Simulation summary

Within HSE06, trigonal cesium sodium magnesium antimonide (CsNaMg2Sb2) (space group P-3m1) (at the lattice parameters of CsNaCd2Sb2) is found to have a theoretical Eg^dir of 1.895 eV.

rhombohedral Rh4Bi4Se3S (space group R3) (under uniaxial strain of +1.6% in the [11-20] direction, other dimensions fixed) was studied in HISS+SOC, where its theoretical Eg^dir equals 1.174 eV, its E(ε) − E(0) equals 3.296 meV/atom and its uniaxial stress (tension positive) equals 3.206 GPa.

tetragonal cadmium mercury telluride (CdHgTe2) (space group P-4m2) was studied in SOGGA11-X, where its theoretical Eg^dir equals 2.214 eV.

Within WC, monoclinic magnesium hafnium fluoride (MgHfF6) (space group C2/m) (at the lattice parameters of MgTiF6) is found to have a theoretical Eg^dir of 7.703 eV.

hexagonal mercury zinc sulfide (HgZn2S3) (space group P6_3mc) was studied in LDA, where its theoretical Eg^dir equals 0.642 eV.

rhombohedral magnesium cadmium selenide (Mg2Cd3Se5) (space group R-3m) (shear strain of +5.4% between the [1-100] and [11-20] directions) was studied in PBEsol (remark: doubtful: the gap is so narrow that the bands may be crossed or inverted), where its theoretical Eg^dir equals 0.486 eV.

Within HISS, rhombohedral Cd3GeI8 (space group R-3m) (-0.5% (0001) biaxial strain) is found to have a theoretical Eg^dir of 3.478 eV.

trigonal BaTiP2S8 (space group P-3) was studied in vdW-DF-C09, where its theoretical Eg^dir equals 0.825 eV.

Within GW (G₀W₀@r2SCAN), rhombohedral Ti2Pt2GeSi (space group R3m) (under uniaxial strain of -1.5% in the [0001] direction) is found to have a theoretical Eg^dir of 1.797 eV.

tetragonal Cd2SiO4 (cadmium orthosilicate) (space group I4/mmm) (at the lattice parameters of Sr2SiO4) was studied in HSE06, where its theoretical Eg^dir equals 2.674 eV.

Within r2SCAN, monoclinic Li3PSe3S (space group Cm) is found to have a theoretical Eg^dir of 2.467 eV.

Within HISS, rhombohedral beryllium cadmium zinc sulfide (Be3CdZn3S7) (space group R3m) is found to have a theoretical Eg^dir of 3.458 eV.

monoclinic Zn4AsPN6 (space group Cm) (+1% (010) biaxial strain) was studied in HSE03, where its theoretical Eg^dir equals 3.571 eV.

Within r2SCAN, HP1-silicon(IV) sulfide (under uniaxial strain of +0.8% in the [010] direction) is found to have a theoretical Eg^dir of 3.844 eV.

Within PBEsol0, rhombohedral In3Al2P2Sb3 (space group R3m) (+3% equibiaxial strain in (0001), other strain components zero) is found to have a theoretical Eg^dir of 0.851 eV, an E(ε) − E(0) of 22.20 meV/atom and an average in-plane normal stress (+ tensile, − compressive) of 3.947 GPa.

Within HSE06, monoclinic indium aluminum gallium nitride (In4AlGaN6) (space group Pm) (under uniaxial strain of -1% in the [100] direction) is found to have a theoretical Eg^dir of 1.294 eV, an E(ε) − E(0) of 0.859 meV/atom and a uniaxial stress (tension positive) of -1.974 GPa.

tetragonal MgCdGe2P4 (space group I-4) (at the lattice parameters of MgCdSi2P4) was studied in HSE06, where its theoretical Eg^dir equals 1.980 eV.

monoclinic CdSnGeZnSe4 (space group Pm) was studied in LDA, where its theoretical Eg^dir equals 0.840 eV.

Zn2SiGeSe6 (space group R3) (-0.75% uniaxial strain along [0001]) was studied in optB88-vdW+U, where its theoretical Eg^dir equals 0.342 eV.

Within LDA, trigonal calcium strontium arsenide (CaSr5As4) (space group P-3m1) is found to have a theoretical Eg^dir of 0.710 eV.

rhombohedral KHBr2 (space group R-3m) was studied in TASK, where its theoretical Eg^dir equals 7.345 eV.

Within PBEsol, InAl2P2As (space group I-4m2) (-1.2% uniaxial strain along [110]) is found to have a theoretical Eg^dir of 1.648 eV.

Within HSE06, monoclinic In4SiGe3P4 (space group Cm) is found to have a theoretical Eg^dir of 0.920 eV and a harmonic average of the effective mass of holes over crystal directions of 0.153 m₀.

Experimentally, unstrained GeO2 (hexagonal, quartz type, P3121) has a band gap of 6.6 eV. Within PBEsol, alpha-quartz germanium oxide (+1.5% (0001) biaxial strain) is found to have a theoretical Eg^dir of 3.396 eV.

Within DD-RSH-CAM, orthorhombic cadmium lead telluride (Cd3PbTe4) (space group Pmm2) is found to have a theoretical Eg^dir of 2.406 eV.

Within TASK, rhombohedral Ba3Ca3Bi2SbH3 (space group R32) (P = 8 GPa) is found to have a theoretical Eg^dir of 1.305 eV.

In the lab, GaSe (R3m) shows a band gap of 2.1 eV (Photoluminescence). Within HSE06+D3, gamma-gallium(II) selenide (space group R3m) is found to have a theoretical Eg^dir of 1.904 eV.

rhombohedral sodium yttrium indium iodide (NaYIn2I6) (space group R3) was studied in LDA (VWN), where its theoretical Eg^dir equals 2.696 eV.

MgLa2SiO6 (space group C2/m) (on the lattice of MgLa2TiO6) was studied in PBEsol, where its theoretical Eg^dir equals 3.990 eV.

Within HSE06, trigonal GaAl2P2As (space group P3m1) is found to have a theoretical Eg^dir of 2.531 eV.

monoclinic KO2Cl (space group C2/c) was studied in HSE06, where its theoretical Eg^dir equals 4.699 eV.

Within revM11, trigonal AsSeCl (space group P3m1) (-1.5% (0001) biaxial strain) is found to have a theoretical Eg^dir of 6.061 eV.